- W4CuAl3 in No. 156: SevenNet-l3i5 (machine-learned potential) lowest optical phonon at the zone centre (negative if imaginary) -52.82 cm⁻¹
- SrOs2O6 in No. 162, (0001) plane strained biaxially by +1%: r²SCANh energy relative to the unstrained cell 2.438 meV/atom, mean in-plane stress, positive in tension 2.891 GPa
- zirconium diselenide in No. 186, in the TiSe2 lattice: r²SCAN density of states within about 0.2 eV of the Fermi level 0.173 states/eV per atom
- CaLaAsTe in No. 160: MVS hole mass (harmonic mean over directions) 0.654 m_e
- h-boron nitride, (0001) plane strained biaxially by -2.4%: r²SCAN+rVV10 volume 8.3 Å³/atom; vs measured: unstrained BN (P63/mmc): volume 9.04 Å³/atom (diffraction)
- K2Na2SiO4 in C2/m: HSE06 volume 13.6 Å³/atom
- Ag7Si in No. 225: HSE06 density of states within about 0.2 eV of the Fermi level 0.255 states/eV per atom
- CsTlZrBr6 in No. 146: LDA mean electron mass 1.30 m_e
- BaPtIn5 in No. 123: AM05 volume 25.5 Å³/atom
- FrScO2 in No. 194: PET-MAD-S 1.6 (machine-learned potential) volume 17.4 Å³/atom
- Ca3Sc4O9 in R3: MACE-MPA-0 (machine-learned potential) energy of formation -3.42 eV/atom
- RbAgTe in No. 194: SCAN volume 34.0 Å³/atom